DFT results

With PBEsol, we obtain for Mg2ZnP2 [I4/mmm] a density of 2.820 g/cm³, a mean distance to the nearest neighbour of 2.368 Å, a lattice constant a of 3.763 Å, a lattice constant c of 14.63 Å and a mean distance from the P site to its first shell of neighbours of 2.191 Å.

Calculations on ordered ZrSe1.5Te0.5 [P-3m1, no. 164] with r2SCAN+D3(BJ) yield a density of 5.671 g/cm³, a mean distance to the nearest neighbour of 2.742 Å, a lattice constant a of 3.819 Å, a lattice constant c of 25.35 Å and a mean distance from the Zr site to its 6 nearest neighbours of 2.743 Å.

With PBE, we obtain for ordered Ge0.5Si0.5O2 [Ima2, no. 46] (at 3 GPa) a density of 2.826 g/cm³, a mean distance to the nearest neighbour of 1.658 Å, a shortest distance from Ge to its first shell of neighbours of 1.723 Å, a longest distance from Ge to its first shell of neighbours of 1.748 Å and a change in volume of -23.01 %.

Calculations on MoSi3C4 [P3m1, no. 156] with PBEsol yield a density of 4.328 g/cm³, a mean distance to the nearest neighbour of 1.903 Å, a lattice constant a of 3.089 Å, a lattice constant c of 10.60 Å and a mean distance from the Mo site to its 4 nearest neighbours of 2.037 Å.

With PBEsol, we obtain for Rb2PdC2 [P-3m1] a density of 3.874 g/cm³, a mean distance to the nearest neighbour of 2.155 Å, a lattice constant a of 5.339 Å, a lattice constant c of 5.233 Å and a mean distance from the Rb site to its 3 nearest neighbours of 3.126 Å. Experiment gives it a = 5.358, c = 5.289 Å (diffraction).

Calculations on monoclinic potassium chlorostannate with PBEsol yield a density of 2.725 g/cm³, a mean distance to the nearest neighbour of 2.604 Å, a lattice constant a of 7.012 Å, a lattice constant b of 7.189 Å, a lattice constant c of 12.08 Å and a β of the conventional cell of 125.0 °. As measured, it has a = 6.983, b = 7.012 Å (40 K, neutron powder diffraction, on the paper's own axes). As measured, K2SnCl6 (cubic, Fm-3m) has a density of 2.71 g/cm³.

With PBEsol, we obtain for ordered Sn0.5Ge2.5V2 [Imm2, no. 44] a density of 6.658 g/cm³, a mean distance to the nearest neighbour of 2.501 Å, a lattice constant a of 4.655 Å, a lattice constant b of 15.56 Å, a lattice constant c of 4.723 Å and a mean distance from the V site to its 4 nearest neighbours of 2.478 Å.

Calculations on IrAgCu2 [P2/m, no. 10] with PBE yield a density of 12.51 g/cm³, a mean distance to the nearest neighbour of 2.679 Å, a lattice constant a of 4.647 Å, a lattice constant b of 2.679 Å, a lattice constant c of 4.889 Å and a β of the conventional cell of 111.3 °.

With PBE, we obtain for ordered Pt2Ge0.5Si0.5 [P-6m2, no. 187] a density of 15.62 g/cm³, a mean distance to the nearest neighbour of 2.548 Å, a lattice constant a of 4.157 Å, a lattice constant c of 6.256 Å and a mean distance from the Pt site to its first shell of neighbours of 2.851 Å.

With PBEsol, we obtain for reidite (SiZrO4) [I41/a] (at 3 GPa) a density of 5.248 g/cm³, a mean distance to the nearest neighbour of 1.741 Å and a shortest distance from Zr to another atom of 2.128 Å. Experimentally, SiZrO4 (reidite, scheelite type, I41/a) at ambient pressure has a density of 5.16 g/cm³.

Calculations on disodium trisulfide [Cmc2_1, no. 36] with r²SCAN yield a density of 2.228 g/cm³, a mean distance to the nearest neighbour of 2.409 Å, a lattice constant a of 6.907 Å, a lattice constant b of 9.030 Å, a lattice constant c of 6.794 Å and a mean distance from the Na site to its first shell of neighbours of 3.012 Å.

With r²SCAN, we obtain for ordered InP0.2As0.8 [Cm, no. 8] a density of 5.381 g/cm³, a mean distance to the nearest neighbour of 2.612 Å, a lattice constant a of 14.23 Å, a lattice constant b of 4.293 Å, a lattice constant c of 10.51 Å and a β of the conventional cell of 119.5 °.

Calculations on cubic Laves phase ScNi2 with PBE yield a density of 6.519 g/cm³, a mean distance to the nearest neighbour of 2.586 Å, a lattice constant a of 6.916 Å and a mean distance from the Sc site to its 16 nearest neighbours of 2.899 Å. When ScNi2 (Fd-3m) is measured, a = 6.926 Å (diffraction).

Calculations on In2CO [P3m1, no. 156] with PBE yield a density of 6.270 g/cm³, a mean distance to the nearest neighbour of 2.211 Å, a lattice constant a of 3.701 Å, a lattice constant c of 5.751 Å and a mean distance from the In site to its 4 nearest neighbours of 2.235 Å.

With PBE+D3(BJ), we obtain for GaAl2PN4 [Pmm2, no. 25] a density of 3.503 g/cm³, a mean distance to the nearest neighbour of 1.788 Å, a lattice constant a of 3.280 Å, a lattice constant b of 5.858 Å, a lattice constant c of 5.197 Å and a mean distance from the P site to its first shell of neighbours of 1.736 Å.

Calculations on ordered Ge0.5Sn0.5Se0.5Te0.5 [P-6m2, no. 187] with r2SCAN+D3(BJ) yield a density of 4.792 g/cm³, a mean distance to the nearest neighbour of 2.730 Å, a lattice constant a of 3.903 Å, a lattice constant c of 20.90 Å and a mean distance from the Ge site to its 3 nearest neighbours of 2.733 Å.

With PBE, we obtain for Al4C2Ge [R3m, no. 160] a density of 3.325 g/cm³, a mean distance to the nearest neighbour of 2.138 Å, a lattice constant a of 3.230 Å, a lattice constant c of 33.92 Å and a mean distance from the Ge site to its first shell of neighbours of 2.575 Å.

Calculations on ScY2Al2N5 [C2/m] with PBE yield a density of 4.758 g/cm³, a mean distance to the nearest neighbour of 2.105 Å, a lattice constant a of 10.98 Å, a lattice constant b of 3.135 Å, a lattice constant c of 7.637 Å and a β of the conventional cell of 112.9 °.

Calculations on ordered Mg0.8Cd0.2Te [R3m, no. 160] with PBE yield a density of 4.043 g/cm³, a mean distance to the nearest neighbour of 2.822 Å, a lattice constant a of 4.620 Å, a lattice constant c of 56.49 Å and a mean distance from the Te site to its 4 nearest neighbours of 2.828 Å.

Calculations on ZnInGaO4 [Imma] with PBE yield a density of 6.182 g/cm³, a mean distance to the nearest neighbour of 2.051 Å, a lattice constant a of 6.133 Å, a lattice constant b of 6.274 Å, a lattice constant c of 8.765 Å and a mean distance from the Zn site to its 4 nearest neighbours of 2.041 Å. Experiment gives ZnInGaO4 (R-3m) a density of 6.1 g/cm³ (single crystal, epitaxial film, X-ray reflectivity).

Calculations on MnTiN2 [P63/mmc] with PBEsol (remark: not the ground state) yield a density of 6.244 g/cm³, a mean distance to the nearest neighbour of 2.034 Å, a lattice constant a of 2.889 Å, a lattice constant c of 9.623 Å and a mean distance from the Mn site to its 6 nearest neighbours of 2.010 Å.

Calculations on LuTaO4 [P21/c] with PBE yield a density of 9.219 g/cm³, a mean distance to the nearest neighbour of 2.000 Å, a lattice constant a of 7.599 Å, a lattice constant b of 5.304 Å, a lattice constant c of 7.595 Å and a β of the conventional cell of 98.74 °. Experiment gives LuTaO4 (phase not stated) a density of 9.75 g/cm³.

With PBE, we obtain for ZrMoCo6 [Pmm2] a density of 9.085 g/cm³, a mean distance to the nearest neighbour of 2.486 Å, a lattice constant a of 4.123 Å, a lattice constant b of 5.209 Å, a lattice constant c of 4.602 Å and a mean distance from the Co site to its 12 nearest neighbours of 2.592 Å.

Calculations on NiAg3 [Pm-3m, no. 221] with PBEsol yield a density of 10.54 g/cm³, a mean distance to the nearest neighbour of 2.771 Å, a lattice constant a of 3.919 Å and a mean distance from the Ni site to its 12 nearest neighbours of 2.771 Å.

With r2SCAN+rVV10, we obtain for GeSn3C4 [Pmm2] a density of 6.337 g/cm³, a mean distance to the nearest neighbour of 2.008 Å, a lattice constant a of 2.683 Å, a lattice constant b of 2.985 Å, a lattice constant c of 15.60 Å and a mean distance from the Sn site to its first shell of neighbours of 2.849 Å.

With PBE, we obtain for Co3Ag3Sn2 [R3m, no. 160] a density of 9.164 g/cm³, a mean distance to the nearest neighbour of 2.613 Å, a lattice constant a of 4.425 Å, a lattice constant c of 23.65 Å and a mean distance from the Co site to its first shell of neighbours of 2.933 Å.

Calculations on TlAlPAs [Pmm2] with PBE yield a density of 5.434 g/cm³, a mean distance to the nearest neighbour of 2.494 Å, a lattice constant a of 4.142 Å, a lattice constant b of 4.189 Å, a lattice constant c of 5.940 Å and a mean distance from the Al site to its 4 nearest neighbours of 2.459 Å.

Calculations on carborundum [Imm2, no. 44] with PBE yield a density of 2.895 g/cm³, a mean distance to the nearest neighbour of 1.754 Å, a lattice constant a of 3.088 Å, a lattice constant b of 5.669 Å, a lattice constant c of 5.254 Å and a mean distance from the C site to its 4 nearest neighbours of 1.843 Å. Experimentally, SiC (4-layer polytype, P63mc) has a density of 3.21 g/cm³ (ceramic, sintered, mixed 4H/6H, powder with 0.6 wt% O).

Calculations on Sr3Hg [Fm-3m] with PBE yield a density of 4.722 g/cm³, a mean distance to the nearest neighbour of 3.755 Å, a lattice constant a of 8.671 Å and a mean distance from the Hg site to its 8 nearest neighbours of 3.755 Å.

With PBE, we obtain for InBNAs [P3m1] a density of 5.817 g/cm³, a mean distance to the nearest neighbour of 1.854 Å, a lattice constant a of 3.475 Å, a lattice constant c of 5.856 Å and a mean distance from the B site to its first shell of neighbours of 1.531 Å.

With PBE, we obtain for La2Pd3IrPb4 [P4mm, no. 99] a density of 10.88 g/cm³, a mean distance to the nearest neighbour of 2.880 Å, a lattice constant a of 4.749 Å, a lattice constant c of 10.94 Å and a mean distance from the Pb site to its first shell of neighbours of 2.750 Å.

Calculations on scandium [Im-3m, no. 229] with PBE yield a density of 3.002 g/cm³, a mean distance to the nearest neighbour of 3.185 Å, a lattice constant a of 3.678 Å and a mean distance from the Sc site to its 8 nearest neighbours of 3.185 Å. As measured, it has a = 3.752 Å (β, bcc, 1623 K). As measured, Sc (hexagonal, P63/mmc) has a density of 2.99 g/cm³ (298 K).